Calculated properties

GGA-PBEsol run on Al6NbMo (No. 12), at a pressure of 8 GPa finished: average DOS within approximately ±0.2 eV of the Fermi level = 0.405 states/eV per atom
SCAN run on AlBN2 (No. 156) (remark: doubtful: it includes the strain energy of another functional's geometry) finished: heat of formation = -1.10 eV per atom
GGA-PBEsol run on AgLiTe (No. 216) finished: heat of formation = -0.53 eV per atom
GGA-PBEsol run on AgIr (No. 65) finished: min. optical phonon freq. at Γ (imag. as negative) = -34.54 cm-1
RPBE run on V4CN3 (No. 221) finished: average DOS within approximately ±0.2 eV of the Fermi level = 0.800 states/eV per atom, Voigt–Reuss–Hill shear modulus = 165.7 GPa, Young's modulus E in the Hill approximation = 419.6 GPa, single-crystal elastic constant C11 = 555.4 GPa, single-crystal elastic constant C12 = 171.3 GPa, single-crystal elastic constant C44 = 150.1 GPa
GW (G0W0 from PBE) run on zinc-blende GaP (F-43m) finished: computed min. direct gap = 2.683 eV [expt.: smallest direct gap = 2.78 eV (298 K, at zone centre)]
PBE+D3(BJ) run on ordered In0.5Ga0.5S (No. 160) finished: single-crystal elastic constant C13 = 11.72 GPa, single-crystal elastic constant C33 = 37.20 GPa, single-crystal elastic constant C44 = 11.79 GPa, Hill-averaged Poisson ratio = 0.241
GGA-PBEsol run on In2Ga3AlP6 (P3m1) finished: single-crystal elastic constant C13 = 40.92 GPa, single-crystal elastic constant C33 = 157.1 GPa, single-crystal elastic constant C44 = 37.68 GPa, Hill-averaged Poisson ratio = 0.267, empirical Vickers hardness estimate = 6.455 GPa, vL (polycrystal) = 5.712 km s⁻¹
GW (G0W0 from PBE) run on ordered CdSe0.5Te0.5 (No. 156) finished: computed min. direct gap = 0.892 eV
GGA-PBEsol run on CsPbBr3 (Pm-3m), on the lattice of CsPbI3 finished: electron effective mass = 0.26 m₀
GGA-PBE run on ordered Sc0.5In0.5N (No. 166), uniaxial [1-100] strain of +4.5%, laterally clamped finished: average distance from each atom to its closest neighbor = 2.306 Å, minimum first-shell coordination distance d_min of N = 2.285 Å, maximum first-shell bond length around nitrogen = 2.418 Å
WC+U run on manganese selenide (MnSe) (No. 166) finished: magnetic moment per atom = 0.00 μB/atom
B3LYP run on indium monosulfide (InS) (No. 58), +4.5% shear deformation between [100] and [001] finished: computed min. direct gap = 2.897 eV [expt.: unstrained InS (orthorhombic, Pnnm): smallest direct gap = 2.58 eV (single crystal, 10 K, optical absorption)]
GGA-PBE run on Sc2Co3Ga10 (P4/mbm) finished: maximum site-projected spin moment = 0.000 Bohr magnetons
HSE06@PBE run on magnesium metastannate (MgSnO3) (No. 155), -1.2% [11-20] uniaxial strain finished: computed min. direct gap = 4.052 eV
AM05 run on ZrMn2SrO6 (No. 123), at a pressure of 12 GPa finished: magnetic moment per atom = 0.50 μB/atom
WC run on PtPd (No. 166) finished: computed energy gap = 0.00 eV
HSE06@PBE run on indium disilicate (In2Si2O7) (No. 12), at a pressure of 6 GPa finished: computed min. direct gap = 4.972 eV
PET-MAD-S 1.6 (machine-learned potential) run on BAl2P2As (Imm2) finished: bulk elastic modulus = 92 GPa
MACE-MPA-0 (machine-learned potential) run on BaMgPt6O8 (Pm-3) finished: Voigt–Reuss–Hill shear modulus = 62.01 GPa, Young's modulus E in the Hill approximation = 166.8 GPa, single-crystal elastic constant C11 = 263.6 GPa, single-crystal elastic constant C12 = 137.1 GPa, single-crystal elastic constant C44 = 61.19 GPa
EAM (force field) run on AuPt (No. 166) finished: bulk elastic modulus = 175 GPa
GGA-PBEsol run on NbHfBa2O6 (No. 123) finished: single-crystal elastic constant C33 = 340.7 GPa, single-crystal elastic constant C44 = 82.71 GPa
GGA-PBE run on ordered In0.75Ga0.25N (No. 8), biaxial ε∥ = -2.4%, (001) plane finished: strain energy = 12.11 meV per atom, half-trace of the in-plane stress tensor (compression negative) = -5.536 GPa
MACE-MPA-0 (machine-learned potential) run on Zr2LaKO6 (No. 121) finished: min. optical phonon freq. at Γ (imag. as negative) = -109.7 cm-1